{"compound": "ordered Ga0.75Al0.25P", "space_group": "P-4m2", "method": "PET-OMAD-S (machine-learned potential)", "volume per atom [A^3/atom]": 20.2}
{"compound": "TlYTe2", "space_group": "R-3m", "method": "LDA", "volume per atom [A^3/atom]": 31.7}
{"compound": "lime (calcia)", "system": "at 12 GPa", "method": "PET-OMAD-S (machine-learned potential)", "volume per atom [A^3/atom]": 12.4, "measured": "CaO (Fm-3m) at ambient pressure: volume = 13.92 Å³/atom (300 K, diffraction)"}
{"compound": "Al2InN3", "space_group": "P3m1", "method": "PBEsol", "volume per atom [A^3/atom]": 12.0}